Simulation summary

## ordered Mg₀.₅Cd₀.₂₅Zn₀.₂₅S in P4mm, No. 99, under an applied pressure of 4.5 GPa
PET-OMAD-S (machine-learned potential) results
volume: 17 Å³/atom

## ordered Ta₀.₅Nb₀.₅P in Imm2, No. 44, 33% unlike-species pairs, Imm2 ordering
DFT (PBEsol) results
volume: 16 Å³/atom

## Ba₄Bi₃ in I4̄3d, No. 220, (111) in-plane biaxial strain of -1.5%
r2SCAN meta-GGA results
volume: 43 Å³/atom
measured: unstrained Ba4Bi3 (I-43d): volume 41.94 Å³/atom (diffraction)

## ScInN2 in P-3m1
PET-MAD-S 1.6 (machine-learned potential) results
volume: 12 Å³/atom

## AlGaMgO₄ in R3m, No. 160
DFT-LDA results
volume: 10 Å³/atom

## RuNiSi4 in R-3m
DFT (PBE) results
volume: 14 Å³/atom

## Al4P3As in R-3m
r2SCAN meta-GGA results
volume: 17 Å³/atom

## hexagonal close-packed Ru, (0001) in-plane biaxial strain of +1%
PET-OMat-S (machine-learned potential) results
volume: 14 Å³/atom
measured: unstrained Ru (P63/mmc): volume 13.57 Å³/atom (diffraction)

## InBPAs in Ima2
DFT (PBEsol) results
volume: 19 Å³/atom

## Au₂CuSn₃ in C2/m, No. 12, (100) in-plane biaxial strain of -2.4%
PET-MAD-S 1.6 (machine-learned potential) results
volume: 21 Å³/atom

## 2H delafossite CuAlO₂, (0001) in-plane biaxial strain of +1.2%
rigid-ion Morse (force field) results
volume: 10 Å³/atom
measured: unstrained CuAlO2 (P63/mmc): volume 9.99 Å³/atom (diffraction)

## NiPd in R-3m
MACE-MPA-0 (machine-learned potential) results
volume: 13 Å³/atom